With HSE06, we obtain for HgMoIr2 (space group P4/mmm) a formation energy of -0.05 eV/atom.
Calculations on La5Ga4 (space group C2/m) with GGA-PBEsol yield a density of states within about 0.2 eV of the Fermi level of 0.874 states/eV per atom.
With AM05, we obtain for tetragonal rutile vanadium(IV) oxide (sheared by +2.25% between the [110] and [001] axes) a net magnetic moment of 0.33 μB/atom.
Calculations on Nb2Co2SiGe (space group P-4m2) (+1.2% uniaxial strain along [001]) with GGA-PBEsol (remark: doubtful) yield a mean electron effective mass of 0.24 m_e.
With LDA, we obtain for Cr4MoN3 (space group P63/mmc) a density of states within about 0.4 eV of the Fermi level of 0.991 states/eV per atom and a largest spin moment on one atom of 1.742 μB.
Calculations on CaAl2Te4 (space group I422) (+3% (110) biaxial strain, out-of-plane dimension fixed) with r²SCAN yield a mean electron effective mass of 0.33 m_e.
Calculations on CuAlSnSe4 (space group Imma) with MACE-MPA-0 (machine-learned potential) yield a formation energy of -0.50 eV/atom.
Calculations on Fe5Hg (space group Cmmm) with HSE06 yield a volume of 14.0 Å³/atom.
Calculations on HfZrTi2C2N2 (space group C2/m) with r²SCAN yield a volume of 11.1 Å³/atom.
Calculations on Ba4SnBr10 (space group I4/m) with r²SCAN yield a mean electron effective mass of 1.43 m_e.
Calculations on CIP (space group Pmmn) with r²SCAN+D3(BJ) yield a formation energy of 0.87 eV/atom.
With rev-vdW-DF2, we obtain for Y6As2SbBi3 (space group C2/m) a density of states within about 0.4 eV of the Fermi level of 0.176 states/eV per atom.
With PET-OMAD-S (machine-learned potential), we obtain for CdHg4S3Te2 (space group Imm2) a volume of 28.7 Å³/atom.
With GGA-PBEsol, we obtain for SrZnSi2O6 (space group R-3) a mean electron effective mass of 0.49 m_e.
With HSE06, we obtain for LaY5IrSe2 (space group Amm2) a density of states within about 0.2 eV of the Fermi level of 0.613 states/eV per atom.
With GGA-PBEsol, we obtain for MnAl2Ge (space group Cmcm) (biaxially strained by -3% in the (010) plane) a longest distance from Al to its first shell of neighbours of 3.124 Å and a strain normal to the (010) plane of 3.414 %.
Calculations on AgBGeSe4 (space group I-4) with SCAN yield an onset of strong absorption (10 per μm) of 2.016 eV, a reflectance at 589 nm of 35.82 %, a refractive index at 589 nm of 3.840, an extinction coefficient at 589 nm of 0.711, a refractive index at 193 nm of 1.902 and an extinction coefficient at 193 nm of 1.906.
With MN12-SX, we obtain for 2H-tungsten(IV) telluride (space group P63/mmc) (under uniaxial strain of +1.5% in the [11-20] direction, other dimensions fixed) a reflectance at 589 nm of 40.98 %, a refractive index at 589 nm of 4.393, an extinction coefficient at 589 nm of 0.829, a refractive index at 193 nm of 1.448 and an extinction coefficient at 193 nm of 2.394.
With r²SCAN+D3(BJ), we obtain for Sn3Si2GeN8 (space group Cm) a hole mass (harmonic mean over directions) of 0.707 m_e.
With HSE06+BSE, we obtain for Mg3ZnAl2P2N8 (space group P1) a refractive index at 589 nm with excitons of 2.099.
Calculations on MgZn2Se3 (space group I-4m2) with SevenNet-l3i5 (machine-learned potential) (remark: without LO-TO splitting) yield a highest zone-center phonon frequency of 295 cm-1.
With r²SCAN+rVV10, we obtain for SnSi4C3Ge2 (space group Imm2) (biaxially strained by -0.5% in the (100) plane) a calculated band gap of 0.00 eV.
Calculations on wurtzite magnesium telluride with GGA-PBEsol yield a hole mass (harmonic mean over directions) of 0.443 m_e.
With DD-r²SCANH, we obtain for Tl2PbBr4 (space group C2/m) (-3.6% [100] uniaxial strain) (remark: doubtful: the cell may not be fully relaxed) a calculated band gap of 3.56 eV.
With r²SCAN, we obtain for FrRb2SbTe4 (space group I-42m) a mean electron effective mass of 0.56 m_e.
With r²SCAN, we obtain for Sr2LaFe3O9 (space group P-3m1) (+1% (0001) biaxial strain, out-of-plane dimension fixed) a mean distance to the nearest neighbour of 2.094 Å, a shortest distance from Fe to its first shell of neighbours of 1.932 Å and a longest distance from Fe to its first shell of neighbours of 1.944 Å.
With PET-MAD-S 1.6 (machine-learned potential), we obtain for AlGaS2Te (space group Cc) a volume of 25.8 Å³/atom.
With r²SCAN, we obtain for LaPt2Pb2 (space group P4/nmm) a formation energy of -0.66 eV/atom.
Calculations on hcp palladium with BLYP yield a volume of 16.4 Å³/atom. Experimentally, Pd (Fm-3m) has a volume of 14.71 Å³/atom (diffraction).
Calculations on BaMgCu2P2 (space group P-3m1) (biaxially strained by -1.5% in the (10-10) plane) with r²SCAN yield a density of states within about 0.2 eV of the Fermi level of 0.068 states/eV per atom, an energy relative to the unstrained cell of 4.033 meV/atom and a mean in-plane stress, positive in tension of -2.153 GPa.
Calculations on LuAu2 (space group P6/mmm) with GGA-PBEsol yield a formation energy of -0.71 eV/atom.
With GGA-PBEsol, we obtain for Li2LaNi (space group Cmcm) a density of states within about 0.2 eV of the Fermi level of 0.641 states/eV per atom.